In the lab, unstrained BiSBr (Pnma) shows a volume of 26.00 Å³/atom (diffraction). According to PBE+D3(BJ), demicheleite-(Br) (bismuth sulfobromide) (+1.5% (100) biaxial strain) has an average volume per atom of 27 Å³ per atom. According to PBEsol, BaHf2O6Sr [Imm2] (5 GPa) has an average volume per atom of 14 Å³ per atom. At the PBEsol level, SnWO5 [Pmn21] (-1.5% biaxial strain in the (010) plane) shows an average volume per atom of 14 Å³ per atom. According to PBE, NaO10Sr2Ta3 [P4/mmm] has an average volume per atom of 15 Å³ per atom. At the r2SCAN level, Al3CuIrNi [Cmcm] shows an average volume per atom of 13 Å³ per atom. At the r2SCAN level, BaHf2O6Pb [Pmm2] shows an average volume per atom of 14 Å³ per atom. According to EAM (force field), AgAl3Ni [P3m1] (+1.2% (0001) biaxial strain) (remark: doubtful: it relaxed to a cell whose proportions differ from the given one's by over 8%) has an average volume per atom of 17 Å³ per atom. According to SevenNet-l3i5 (machine-learned potential), Ni3PtSi4 [Pmc21] ([100] axis strained uniaxially by -2%) has an average volume per atom of 13 Å³ per atom. In the lab, HfSiO4 (I41/amd) shows a volume of 10.73 Å³/atom (diffraction). According to PBEsol, HfSiO4 (hafnium silicate) [P2] has an average volume per atom of 16 Å³ per atom. At the PET-MAD-S 1.6 (machine-learned potential) level, 4H-germanium carbide shows an average volume per atom of 12 Å³ per atom. According to PBE, W3Nb [P2/m] has an average volume per atom of 16 Å³ per atom. Measurements on SiC (R3m) find a volume of 10.33 Å³/atom (diffraction). According to GFN1-xTB (tight binding), SiC (silicon carbide) [R-3m] has an average volume per atom of 12 Å³ per atom.